- ZnSe (space group R3m), on the lattice of ZnS: r2SCAN (remark: without LO-TO splitting) maximum zone-center phonon frequency (no LO-TO splitting) 291 1/cm; vs expt.: unstrained ZnSe (zinc blende, F-43m): highest zone-centre phonon = 205 cm⁻¹ (powder, 300 K, Raman scattering)
- KAlSiO4 (space group I-4): SOGGA11 (remark: without LO-TO splitting) maximum zone-center phonon frequency (no LO-TO splitting) 1021 1/cm
- Ag2AuTlTiSe4 (space group P-42m): HSE12 (remark: without LO-TO splitting) maximum zone-center phonon frequency (no LO-TO splitting) 315 1/cm
- Bi4SSe3Te2 (space group R3m): r2SCAN+D3(BJ) (remark: without LO-TO splitting) maximum zone-center phonon frequency (no LO-TO splitting) 224 1/cm
- ordered Mg0.2Cd0.8O (space group I4/m), +1% biaxial strain in the (100) plane: SevenNet-0 (machine-learned potential) (remark: without LO-TO splitting) maximum zone-center phonon frequency (no LO-TO splitting) 411 1/cm
- Hf3VC4 (space group I4/mmm): PET-OMat-S (machine-learned potential) (remark: without LO-TO splitting) maximum zone-center phonon frequency (no LO-TO splitting) 680 1/cm
- ordered Ge0.75Si0.25 (space group P-4m2), at 8 GPa: PBEsol (remark: without LO-TO splitting) maximum zone-center phonon frequency (no LO-TO splitting) 434 1/cm
- CuPt-type PtAg: HSE06 (remark: without LO-TO splitting) maximum zone-center phonon frequency (no LO-TO splitting) 178 1/cm
- MoPd3 (space group R-3m), +4.5% shear strain between [1-100] and [11-20]: EAM (force field) (remark: without LO-TO splitting) maximum zone-center phonon frequency (no LO-TO splitting) 205 1/cm
- RbLiGa2S4 (space group I-4): r2SCAN (remark: without LO-TO splitting) maximum zone-center phonon frequency (no LO-TO splitting) 366 1/cm
- Mn2GaSi (space group P4/mmm): PBEsol (remark: without LO-TO splitting) maximum zone-center phonon frequency (no LO-TO splitting) 384 1/cm
- Na2YBiO4 (space group P2/m): SevenNet-l3i5 (machine-learned potential) (remark: without LO-TO splitting) maximum zone-center phonon frequency (no LO-TO splitting) 467 1/cm
- Hf2Ti4CN5 (space group P3m1): PET-MAD-S 1.6 (machine-learned potential) (remark: without LO-TO splitting) maximum zone-center phonon frequency (no LO-TO splitting) 639 1/cm
- CdZn3Se2STe (space group Cm): PET-OMAD-S (machine-learned potential) (remark: without LO-TO splitting) maximum zone-center phonon frequency (no LO-TO splitting) 271 1/cm
- ZnCdSn2P3As (space group P1), +2% biaxial strain in the (001) plane: HSE06 (remark: without LO-TO splitting) maximum zone-center phonon frequency (no LO-TO splitting) 343 1/cm
- ZnPbP2 (space group I-42d), +2% biaxial strain in the (001) plane: PET-OMat-S+D3(BJ) (machine-learned potential) (remark: without LO-TO splitting) maximum zone-center phonon frequency (no LO-TO splitting) 333 1/cm
- Ca2AsI (space group R-3m): PET-OMAD-S (machine-learned potential) (remark: without LO-TO splitting) maximum zone-center phonon frequency (no LO-TO splitting) 220 1/cm
- CrGeS2 (space group R-3m), on the lattice of CrSnS2: MACE-MPA-0 (machine-learned potential) (remark: without LO-TO splitting) maximum zone-center phonon frequency (no LO-TO splitting) 303 1/cm
- Cd3Zn3SeTe5 (space group P3m1), at 0.5 GPa: Stillinger-Weber (force field) (remark: without LO-TO splitting) maximum zone-center phonon frequency (no LO-TO splitting) 291 1/cm
- Ac4Se3STe2 (space group Cm), +0.5% uniaxial strain along [010]: PBEsol (remark: without LO-TO splitting) maximum zone-center phonon frequency (no LO-TO splitting) 227 1/cm
- PdIn2 (space group I4/mcm): HSE06 (remark: without LO-TO splitting) maximum zone-center phonon frequency (no LO-TO splitting) 191 1/cm
- CoPtF6 (space group R-3), at 3 GPa: PBEsol (remark: without LO-TO splitting) maximum zone-center phonon frequency (no LO-TO splitting) 560 1/cm
- MgIrZn2 (space group I4/mmm): PBEsol (remark: without LO-TO splitting) maximum zone-center phonon frequency (no LO-TO splitting) 305 1/cm
- PdPtIn2 (space group Fm-3m): BEEF-vdW (remark: without LO-TO splitting) maximum zone-center phonon frequency (no LO-TO splitting) 136 1/cm
- Rb2Cd2SSe2 (space group C2/m): PET-OMAD-S (machine-learned potential) (remark: without LO-TO splitting) maximum zone-center phonon frequency (no LO-TO splitting) 336 1/cm
- NiAs-type NbS (space group P63/mmc), +3% biaxial strain in the (10-10) plane, other dimensions held: vdW-DF3-opt1 (remark: without LO-TO splitting) maximum zone-center phonon frequency (no LO-TO splitting) 342 1/cm
- Ba2As (space group I4/mmm): HSE03 (remark: without LO-TO splitting) maximum zone-center phonon frequency (no LO-TO splitting) 137 1/cm
- Sn3S2Se4 (space group P-3m1), +1.5% biaxial strain in the (0001) plane: rVV10 (remark: doubtful: it relaxed to a cell whose proportions differ from the given one's by over 8%; without LO-TO splitting) maximum zone-center phonon frequency (no LO-TO splitting) 283 1/cm
- L12 TiPd3, +3% uniaxial strain along [111]: AM05 (remark: without LO-TO splitting) maximum zone-center phonon frequency (no LO-TO splitting) 229 1/cm
- BiSb3Te6 (space group Cm): r2SCAN+D3(BJ) (remark: without LO-TO splitting) maximum zone-center phonon frequency (no LO-TO splitting) 170 1/cm
- BaMgB2O5 (space group C2), +0.5% biaxial strain in the (100) plane: SevenNet-0+D3(BJ) (machine-learned potential) (remark: without LO-TO splitting) maximum zone-center phonon frequency (no LO-TO splitting) 1317 1/cm
- CuCo2Al3 (space group P4/mmm): PBEsol (remark: without LO-TO splitting) maximum zone-center phonon frequency (no LO-TO splitting) 387 1/cm